Q: What does MACE-MPA-0 (machine-learned potential) give for RuRhAl₂ in Fm3̄m (at the lattice parameters of RuCoAl₂)?
A: The lowest optical phonon at the zone centre (negative if imaginary) is 244.0 cm⁻¹.

Q: What does PW91 give for Ga₄N₂PAs in P3m1?
A: The density of states within about 0.2 eV of the Fermi level is 0.072 states/eV per atom.

Q: What does DFT-PBE give for a two-dimensional (2D) nanosheet of SnTi₂TeS₂Se₃?
A: The density of states within about 0.2 eV of the Fermi level is 0.288 states/eV per atom.

Q: What does WC give for ScI₃O₉ in P6₃?
A: The calculated band gap is 3.2 eV.
When it is measured, the band gap is 4.52 eV (UV-vis-NIR optical absorption edge).

Q: What does DFT-PBE give for H4MnO2BrCl in Cm (+1.5% uniaxial strain along [010], other dimensions held) (remark: doubtful)?
A: The mean electron mass is 2.59 m_e.

Q: What does revTPSS give for NbWO₅ in Pmc2₁ (remark: doubtful: it includes the strain energy of another functional's geometry)?
A: The energy of formation is -2.0 eV/atom.

Q: What does DFT-PBE give for TaZn₂ in Fd3̄m?
A: The bulk modulus is 154 GPa.

Task: estimate the DFT (LDA) result for alpha-cristobalite SiO₂ in P4₃2₁2 (at 2.5 GPa).
Answer: hole mass (harmonic mean over directions) 2.012 m_e